Simulation summary

compound & space group & case & experimental value & theory & remark & result \\
\hline
Zr2Bi2H & P-4m2, #115 & - & - & r2SCAN+rVV10 & - & magnetic moment 0.0 μB per atom \\
Eu2SeF2 & I4/mmm, #139 & - & - & DFT (r2SCAN) & - & mean surface energy of the equilibrium shape 0.59 J/m²; flatness of the equilibrium shape 1.15; elongation of the equilibrium shape 1; sphericity of the equilibrium shape 0.91; formation energy of a 5 nm particle -3.245 eV per atom \\
CsLi2Pt3 & P6/mmm & (11-20) surface & - & DFT (PBE) & - & work function 3.5 eV \\
Li2GeO3 & C2/m, #12 & - & - & DFT (r2SCAN) & - & magnetic moment 0.0 μB per atom \\
Heusler Ni2VAl & - & - & - & DFT (r2SCAN) & - & volume 12 Å³ per atom \\
H2N-Si-CH2-Si(NH)(O)-F dimer configuration (ε = −1.5%) & - & - & - & DFT (PBE) & - & strain and crowding energy 1.47 eV per dimer; ionisation energy 4.10 eV \\
MgNi2Ga & Fm-3m & (210) surface, no spin & - & DFT (r2SCAN) & - & surface energy 1.7 J/m² \\
La2ThTe3 & I4/mmm & - & - & r2SCAN+rVV10 & - & density 7.54 g/cm³; energy above competing phases 36 meV/atom; cohesive energy 5.34 eV/atom; states at Fermi level 0.73 per eV per atom \\
RbLiS & P4/nmm, #129 & - & - & r2SCAN+rVV10 & - & magnetic moment 0.0 μB per atom \\
4H polytype of SiC containing 10^18.3 Al dopant atoms/cm³ after 1700 °C growth in a 10^−1 bar hydrogen ambient with anion share 0.5 followed by annealing at 1200 °C & - & - & - & VASP (PBEsol with hybrid band edges) & hydrogen from H2 or its compound with the anion, whichever gives it the lower chemical potential & log10 of the holes per cm³ 16.09; acceptor level 0.354 eV; log10 of the compensating charge per cm³ 14.48; log10 of the solubility per cm³ 19.53; supersaturation -0.868 eV \\
antiferroelectric orthorhombic NaNbO3 & Pbcm, #57 & - & volume = 11.88 Å³/atom (diffraction) & DFT (r2SCAN) & - & volume 12 Å³ per atom \\
elpasolite Cs2NaScBr6 & - & - & - & r2SCAN+rVV10 & - & formation energy -2.0 eV per atom \\
Mg2Cu2GaAl & Cmcm & (010) surface & - & RPBE & on (010), nearest to Cu & barrier to splitting gaseous H2 in RPBE 1.00 eV; transition-state energy for splitting H2 in RPBE 1.00 eV; energy of H2's fragments side by side in RPBE 0.21 eV \\
AlWN3 & Cc, #9 & - & - & hybrid DFT (HSE06) & - & calculated least direct gap 2.89 eV \\
MgO: MgO with 1 B, 1 O and 2 H added, and 2 Mg removed, in charge state −1, structure 67a76a & - & - & - & our DFT code (PBEsol) & - & energy from the start -1.06 eV \\
GaAlSiO5 & P-1 & - & - & DFT (r2SCAN) & - & calculated least direct gap 5.43 eV \\